First-principles data

We ran r2SCAN on hexagonal RbCdP [P6_3/mmc, hexagonal] and found that its cell volume per atom is 30.1 Å3/atom.
When tetragonal Eu3Zn2Ga [P4/mmm, tetragonal] is calculated with PET-OMat-S (machine-learned potential), the cell volume per atom is 26.5 Å3/atom.
When delta-HfN is calculated with PBEsol, the cell volume per atom is 11.4 Å3/atom. Experiment gives HfN (Fm-3m) a volume of 11.53 Å³/atom (diffraction).
When tetragonal SrCuIn2Sn [I4mm, tetragonal] is calculated with SevenNet-0 (machine-learned potential), the cell volume per atom is 25.9 Å3/atom.
When tetragonal ScMn2Si2 [I4/mmm, tetragonal] is calculated with mBEEF (remark: doubtful), the cell volume per atom is 14.6 Å3/atom.
We ran GFN1-xTB (tight binding) on cubic ordered Si0.25Ge0.75C [P-43m, cubic] and found that its cell volume per atom is 12.1 Å3/atom.
When triclinic W2SeS2Te [P1, triclinic] is calculated with HSE06+D3(BJ), the cell volume per atom is 19.0 Å3/atom.
We ran HSE06 on Sc2AlHg [Fm-3m] and found that its cell volume per atom is 20.6 Å3/atom.